CaTlBr<sub>3</sub> (space group P2<sub>1</sub>/m, #11) / r2SCAN+rVV10 / atomic volume 33.5 Å³/atom
Sc<sub>8</sub>MnFeCu<sub>6</sub> (space group Fmmm, #69) / r²SCAN / atomic volume 17.2 Å³/atom
Hf<sub>2</sub>Pt<sub>2</sub>ZnCd (space group P-1, #2) / PET-OMat-S (machine-learned potential) / atomic volume 18.2 Å³/atom
D0a NbPt<sub>3</sub> / BEEF-vdW / atomic volume 16.1 Å³/atom; vs observed: NbPt3 (P21/m): volume = 15.35 Å³/atom (diffraction)